When W₄Se₅Te₃ (Pm) is calculated with HSE06@PBE, the calculated smallest direct gap is 1.299 eV.
We ran PET-OMAD-S (machine-learned potential) on BaHg₂As₂ (I4/mmm) (+2.4% strain applied along the [110] axis) and found that its cell volume per atom is 25.9 Å^3/atom.
When rhombohedral cesium germanium trichloride (R3m) ((0001)-plane biaxial strain: +1.5%, cell clamped out of plane) is calculated with r²SCAN, the calculated smallest direct gap is 2.607 eV.
When orthorhombic tridymite (SiO2) (C2221) (-1.2% uniaxial strain along [100]) is calculated with non-SCC DFTB (tight binding), the cell volume per atom is 13.7 Å^3/atom. When unstrained SiO2 (C2221) is measured, the volume is 15.08 Å³/atom (diffraction).
When BaPbZr₂O₆ (P4/mmm) (under uniaxial strain of +1.6% in the [001] direction, other dimensions fixed) is calculated with PBEsol (remark: doubtful), the average electron effective mass is 0.89 m0.
When KTiHf2O6 (Fm-3m) is calculated with PBE, the DOS near E_F (about ±0.2 eV) is 0.351 states/eV per atom, the spin polarisation in the vicinity of the Fermi level is 94.64 %, the G_H is 80.90 GPa, the aggregate Young's modulus Y (VRH) is 207.3 GPa, the elastic stiffness coefficient c11 is 344.4 GPa and the elastic stiffness coefficient c12 is 64.41 GPa.
When Cd₂SeTe (R-3m) is calculated with LDA (VWN), the DOS near E_F (about ±0.2 eV) is 0.338 states/eV per atom and the average band velocity magnitude at E_F is 4.826 10⁵ m/s.
When Pb₂HfTiO₆ (Amm2) is calculated with MACE-MPA-0 (machine-learned potential), the cell volume per atom is 13.9 Å^3/atom.
We ran SevenNet-0 (machine-learned potential) on Hf₃ZrO₈ (P-4m2) and found that its heat of formation is -3.48 eV atom⁻¹.
When TiCuAl₂ (Imm2) is calculated with PBE, the density is 4.537 g cm⁻³, the average nearest-neighbour interatomic distance is 2.664 angstrom, the unit-cell parameter a is 2.742 angstrom, the b is 8.873 angstrom, the lattice parameter c is 4.975 angstrom and the ⟨d⟩ from the Ti site to its 12 NNs is 2.793 angstrom.
When Hf₂SnSiO₈ (P-1) (+1% (010) biaxial strain) is calculated with r2SCAN+rVV10 (remark: doubtful: it includes the strain energy of another functional's geometry), the strain energy E_s is 4.013 meV atom⁻¹.
When Mn3NiN (Pm-3m) (+1.5% uniaxial strain along [001]) is calculated with PBEsol, the spin polarisation in the vicinity of the Fermi level is 1.07 %, the maximum site-projected spin moment is 2.013 Bohr magnetons, the strain energy E_s is 1.239 meV atom⁻¹ and the uniaxial stress (tension positive) is 2.814 GPa.
When B6N5P (Cm) is calculated with r²SCAN, the heat of formation is -0.80 eV atom⁻¹.
We ran PBE on WTi₄C₅ (R-3m) (under uniaxial strain of +3.6% in the [0001] direction, other dimensions fixed) and found that its average nearest-neighbour interatomic distance is 2.186 angstrom, its minimum first-shell distance around Ti is 2.177 angstrom and its distance from Ti to its farthest first-shell neighbor is 2.218 angstrom.
We ran PET-OMat-S (machine-learned potential) on CaFeCoSb₂ (I-4m2) (remark: not the ground state; without LO-TO splitting) and found that its maximum zone-center phonon frequency (no LO-TO splitting) is 262 cm⁻¹.
When BaSrHf₂O₆ (P4/mmm) is calculated with HSE06@PBE, the calculated smallest direct gap is 5.543 eV.
We ran MACE-MPA-0+D3(BJ) (machine-learned potential) on GaAlSeS (P3m1) and found that its lowest Γ-point phonon frequency excluding acoustic modes (imaginary reported as negative) is 28.90 cm⁻¹.
When NbW₂CN₂ (P-6m2) is calculated with SCAN (remark: doubtful: it includes the strain energy of another functional's geometry), the heat of formation is -0.60 eV atom⁻¹.
When RhNiAl2 (C2/m) is calculated with PET-OMat-S (machine-learned potential), the cell volume per atom is 13.5 Å^3/atom.
We ran PBE on IrRu₃Si₄ (Pm) and found that its DOS near E_F (about ±0.2 eV) is 0.505 states/eV per atom.
When CoNi₂Cu₃Sn₂ (Pm) (-1.5% strain applied along the [100] axis) is calculated with r²SCAN, the cell volume per atom is 13.1 Å^3/atom.
We ran PBEsol on a sheet of VS2 (+3% uniaxial strain in its plane, at right angles to a shortest lattice vector, other dimensions held) and found that its DOS near E_F (about ±0.2 eV) is 0.781 states/eV per atom and its 2D uniaxial stress σ (positive in tension) is 2.796 N/m.
We ran PBEsol on zircon-type scandium phosphate (I4₁/amd) (+1.5% strain applied along the [110] axis) and found that its unit-cell parameter a is 6.607 angstrom, its lattice parameter c is 5.776 angstrom, its density is 3.687 g cm⁻³, its average nearest-neighbour interatomic distance is 1.648 angstrom, its minimum first-shell distance around O is 1.546 angstrom and its distance from O to its farthest first-shell neighbor is 1.546 angstrom. As measured, unstrained ScPO4 (I41/amd) has a = 6.574, c = 5.791 Å (diffraction). As measured, unstrained ScPO4 (tetragonal, I41/amd) has a density of 3.7 g/cm³.
When Bi2SbS3 (P-3m1) is calculated with WC (remark: doubtful), the D(E_F) is 0.523 states/eV per atom.